DFT results

Within r2SCAN, from the Fermi surface, SrZnGa (space group P63/mmc) is found to have a mean plasma frequency of 4.49 eV.
When CuAlO2 (R-3m) is measured, the bulk modulus is 200 GPa (high-pressure X-ray diffraction). Within r²SCAN, 2H-CuAlO2 (space group P63/mmc) is found to have a bulk modulus of 188 GPa.
Within HSE, CaSc2Te4 (space group P2/m, No. 10) is found to have a calculated least direct gap of 0.91 eV and a calculated band gap with spin-orbit coupling of 0.61 eV.
La4PdCu3 (space group Pmm2, No. 25) was studied in r²SCAN (remark: the magnetic order is undecided), where its net magnetic moment equals 0.03 μB per atom.